Within r2SCAN meta-GGA, Au₂KPSe₄ (space group I222, orthorhombic) (at 6 GPa) (remark: without LO-TO splitting) is found to have a top optical phonon of 435 cm-1. GaInSb₂ (space group R3m, rhombohedral) was studied in MS-PBEl, where its density of states within about 0.2 eV of the Fermi level equals 0.035 states/eV per atom. Within WC, BaMg₂O₃ (space group Immm, orthorhombic) (at 2 GPa) is found to have a calculated band gap of 3.16 eV. Within r2SCAN meta-GGA, ZnIn3AsSe4 (space group P1) is found to have a volume of 28.0 Å³/atom. Within vdW-DF3-opt2, Ag₂CdHfS₂Te₂ (space group Fmm2, orthorhombic) is found to have a hole mass (harmonic mean over directions) of 0.531 m_e. As₂In₃ (space group P-3m1, trigonal) was studied in MACE-MPA-0 (machine-learned potential) (remark: doubtful: it relaxed to a cell whose proportions differ from the given one's by over 8%), where its bulk modulus equals 31 GPa. Al3PSb2 (space group I-4m2) (-4.5% biaxial strain in the (001) plane) was studied in r2SCAN meta-GGA, where its lattice constant a equals 4.014 Å, its lattice constant c equals 18.56 Å, its density equals 3.947 g/cm³, its mean distance to the nearest neighbour equals 2.503 Å, its shortest distance from Al to its first shell of neighbours equals 2.405 Å and its longest distance from Al to its first shell of neighbours equals 2.606 Å. Ba₃Ca₂S₆Sn (space group C2, monoclinic) was studied in MACE-MPA-0 (machine-learned potential), where its shear modulus (Hill average) equals 23.99 GPa, its Young's modulus (Hill average) equals 59.61 GPa, its Poisson's ratio (Hill average) equals 0.243, its longitudinal speed of sound in a polycrystal equals 4.312 km/s, its transverse speed of sound in a polycrystal equals 2.514 km/s and its elastic Debye temperature equals 269.3 K. Within DFT (PBEsol), rhombohedral lanthanum cobaltate is found to have an energy of formation of -2.32 eV/atom. As measured, it has a formation enthalpy of -1232 kJ/mol (powder, 298.15 K, acid solution calorimetry). Within PBEsol+DMFT, Ge₄NiPd₂ (space group R-3m, rhombohedral) is found to have a largest lasting moment of a d shell in the paramagnet of 0.045 μB, a largest instantaneous moment of a d shell of 0.988 μB and a mass enhancement of the quasiparticles of 1.070. Sb₄SeTe₅ (space group C2/m, monoclinic) was studied in GW (G0W0 from HSE06), where its calculated band gap equals 0.26 eV. Co₂Sb₂TiV (space group P-4m2, tetragonal) was studied in TM, where its energy of formation equals -0.45 eV/atom. ZrTaC2 (space group R-3m) was studied in r²SCAN+SOC, where its volume equals 12.0 Å³/atom. CaMgTl2Br5Cl (space group P1) was studied in MACE-MPA-0 (machine-learned potential), where its highest zone-centre vibration of the computed cell equals 238.3 cm⁻¹ and its energy of mixing from CaMgTl2Cl6 and CaMgTl2Br6 in the R-3 structure equals -0.638 meV/atom. Within r2SCAN meta-GGA, HfMn2O6 (space group P-31m) (remark: not the ground state) is found to have a net moment of 0.67 μB/atom. In4GaP4Sb (space group Imm2) (at 3 GPa) was studied in DFT (PBEsol), where its volume equals 24.8 Å³/atom. CdFrLiSeTe (space group C222₁, orthorhombic) was studied in DFT (PBEsol), where its transverse speed of sound in a polycrystal equals 1.401 km/s and its elastic Debye temperature equals 148.0 K. SrVAsO6 (space group P312) was studied in DFT (PBEsol), where its volume equals 12.6 Å³/atom. Within DFT (PBEsol), AlRu₂Sc₂ (space group Immm, orthorhombic) (+1.6% biaxial strain in the (001) plane) is found to have a density of states within about 0.2 eV of the Fermi level of 0.645 states/eV per atom, an energy relative to the unstrained cell of 7.065 meV/atom and a mean in-plane stress, positive in tension of 4.099 GPa. Within PET-MAD-S 1.6 (machine-learned potential), LiSe₂Y (space group P3m1, trigonal) is found to have a shear modulus (Hill average) of 14.46 GPa, a Young's modulus (Hill average) of 38.52 GPa, an elastic constant C11 of 84.43 GPa, an elastic constant C12 of 19.53 GPa, an elastic constant C13 of 18.31 GPa and an elastic constant C33 of 65.10 GPa. Within DFT-LDA, CuIrRh₃ (space group Cm, monoclinic) is found to have a density of states within about 0.4 eV of the Fermi level of 1.111 states/eV per atom. Within r2SCAN meta-GGA, AlGaHgSeTe₃ (space group P1, triclinic) (remark: doubtful) is found to have a static permittivity of 13.1. BaPbSe₂ (space group P4/mmm, tetragonal) was studied in PET-OMat-S (machine-learned potential) (remark: without LO-TO splitting), where its top optical phonon equals 146 cm-1. CuSe₂Y (space group R-3m, rhombohedral) was studied in MACE-MPA-0 (machine-learned potential), where its elastic constant C11 equals 55.60 GPa, its elastic constant C12 equals 25.03 GPa, its elastic constant C13 equals 40.67 GPa, its elastic constant C33 equals 146.6 GPa and its elastic constant C44 equals -1.70 GPa. Within r2SCAN meta-GGA, FeGeIrTi (space group I-4m2, tetragonal) is found to have a volume of 13.3 Å³/atom. Al₄InP₃Sb₂ (space group Cm, monoclinic) was studied in HSE06 hybrid DFT, where its mean electron mass equals 0.34 m_e. Within WC, Mg₂NbO₆Y (space group R3, rhombohedral) (remark: doubtful: it includes the strain energy of another functional's geometry) is found to have an energy of formation of -3.07 eV/atom. Within r2SCAN meta-GGA, AsC₂Hf₄In (space group P-6m2, hexagonal) is found to have a density of states within about 0.2 eV of the Fermi level of 0.371 states/eV per atom. Within DD-r²SCANH, 2H-MoTe2 (space group P63/mmc) (-0.5% uniaxial strain along [0001]) is found to have a calculated smallest direct gap of 1.330 eV. In the lab, unstrained MoTe2 (P63/mmc) shows a smallest direct gap of 1.06 eV (spectroscopic ellipsometry). Pb₂S₄SnZn (space group Pm, monoclinic) was studied in DFT (PBEsol) (remark: without LO-TO splitting), where its top optical phonon equals 307 cm-1. Within r2SCAN meta-GGA, AsIn₅NP₃ (space group Imm2, orthorhombic) (-3% uniaxial strain along [100], other dimensions held) is found to have a mean distance to the nearest neighbour of 2.438 Å, a shortest distance from N to its first shell of neighbours of 2.240 Å and a longest distance from N to its first shell of neighbours of 2.271 Å. GaNbO₆Pb₂ (space group P4/mmm, tetragonal) was studied in DFT (PBEsol), where its lowest optical phonon at the zone centre (negative if imaginary) equals -120.7 cm⁻¹.